Computed values

Crystal, Symmetry, System, Theory, Remark, Result, lab value
orthorhombic Al2 C35 O1 Si34, Amm2, -, HSEsol, -, magnetic moment 0.00 μB per atom, -
tetragonal Ge1 Sr1 Y1, I4/mmm, -, r2SCAN, -, cell volume per atom 30.4 Å³/atom, -
orthorhombic C1 Ir1 N3 Ta3 W2, Pmm2, -, PBEsol, -, enthalpy of formation -0.84 eV atom⁻¹, -
tongbaite (chrome carbide), -, -, r2SCAN, -, shear modulus 166 GPa; Young's modulus of elasticity 401 GPa, "shear modulus 182 GPa (polycrystal, ultrasonic interferometry), Young's modulus 380 GPa (orthorhombic)"
triclinic Nb1 O6 Re1, P1̄, element: Re, PBEsol+U+V, -, mean U_LR 4.18 eV; metal–ligand Hubbard ⟨V⟩ (LR) 0.93 eV; fraction of d character at the top of the valence band in PBEsol+U+V 1 %, -
orthorhombic B4 C1 N3 Rb1, Cmcm, -, HSE06, -, calculated E_g 2.29 eV, -
1T-NbSe2, P-3m1, -, rev-vdW-DF2, -, average surface energy of the equilibrium crystal shape 0.35 J m⁻²; proportion of the equilibrium particle surface occupied by the dominant facet type 42 %; flatness of the crystal's equilibrium form 2.15; particle elongation (Gibbs–Wulff construction) 1; sphericity of the equilibrium crystal shape 0.84; formation energy of a 5 nm nanoparticle -0.778 eV atom⁻¹, -
Sr2Bi2O7, Imma, -, r2SCAN, -, enthalpy of formation -1.88 eV atom⁻¹, -
orthorhombic Bi2 F4 O1, Cmcm, -, r2SCAN+rVV10, -, calculated E_g 3.21 eV, -
tetragonal Co2 Fe1 Ta1, P4/mmm, -, r2SCAN, -, magnetic moment 1.64 μB per atom, -
rhombohedral Ba6 O18 Ta5, R3̄m, -, r2SCAN, -, calculated E_g 0.00 eV, -
monoclinic Cr1 Li15 O8, Cm, -, r2SCAN, -, calculated E_g 1.70 eV, -
orthorhombic lutetium oxyhydroxide, Amm2, -, r2SCAN, -, shear modulus 61 GPa; Young's modulus of elasticity 157 GPa, -
orthorhombic Fr1 Rb1 S1(100) surface, Pnma, -, "HSE06, as a correction to r2SCAN+rVV10", -, "ionization energy (HSE06) 2.95 eV; E_vac − E_CBM (HSE06, most stable face) 0.13 eV", -
tetragonal Ge3 Re5(110) surface, I4/mcm, -, r2SCAN, perhaps lowered by a distortion, surface energy 1.03 J m⁻², -
monoclinic Ca5 La2 O24 Ti8, Pm, H interstitial defect, a hydrogen-like model (on r2SCAN's band mass), a hydrogen-like estimate, E_C − E_D 0.00 eV; distance of the deepest charge transition level from the closer band edge 0.00 eV, -
orthorhombic Cs1 N16 Sc16, Cmmm, -, r2SCAN, -, magnetic moment 0.00 μB per atom, -
rhombohedral Be1 Ru7 Ti6(415̄0) surface, R3̄, -, r2SCAN, -, WF 4.15 eV, -
tetragonal Ga1 Nb1 O6 Sr2, I4/m, -, r2SCAN, -, cell volume per atom 12.3 Å³/atom, -
orthorhombic Hf1 O10 Sn4, Cmmm, -, r2SCAN, -, theoretical density 7.38 g/cc; formation energy with respect to competing phases 10 meV atom⁻¹; cohesive energy 5.43 eV atom⁻¹, -
tetragonal Be1 Pt8, I4/mmm, -, r2SCAN, -, magnetic moment 0.00 μB per atom, -
orthorhombic Re1 W1, Amm2, -, r2SCAN, -, enthalpy of formation 0.04 eV atom⁻¹, -
hexagonal Al2 B4 C5 Ti5 W4, P6₃/mmc, -, r2SCAN, -, cell volume per atom 10.9 Å³/atom, -
Ti5Fe4Tl2, Cmmm, -, r2SCAN, -, theoretical density 8.20 g/cc; formation energy with respect to competing phases 86 meV atom⁻¹; cohesive energy 4.29 eV atom⁻¹; DOS(E_F) 0.66 per eV per atom, -
hexagonal O25 Sr10 V6, P6̄, -, r2SCAN, -, self-trapping energy E_ST of a hole 0.85 eV; depth of the hole polaron level 1.70 eV, -
cubic Co3 N4 V1, P4̄3m, -, r2SCAN, -, cell volume per atom 10.3 Å³/atom, -
trigonal Bi2 Cd3 I12, P3̄1m, Na incorporated on the Cd sublattice, "the study of a defect (r2SCAN+rVV10, along one configuration coordinate)", -, acceptor-related photoluminescence bandwidth (room temperature) 0.52 eV; defect Huang-Rhys factor S 81.5, -
orthorhombic Be2 Mg1 Se3, Imm2, -, HSE06, -, calculated E_g^dir 3.60 eV, -
CsCa3Ge4, Pmmn, -, r2SCAN, -, theoretical density 4.02 g/cc; formation energy with respect to competing phases 42 meV atom⁻¹; cohesive energy 3.41 eV atom⁻¹; DOS(E_F) 0.24 per eV per atom, -
rhombohedral Co1 Ni3 Te8(101̄1) surface, R3̄, -, r2SCAN, -, surface energy 0.33 J m⁻², -
CsBa3Nb4O13, P4/mmm, -, r2SCAN, -, theoretical density 5.83 g/cc; formation energy with respect to competing phases -7 meV atom⁻¹; cohesive energy 6.38 eV atom⁻¹; DOS(E_F) 0.14 per eV per atom, -
Y2Ni4Al3, Cmce, -, r2SCAN, -, average vacancy-set energy 1.26 eV, -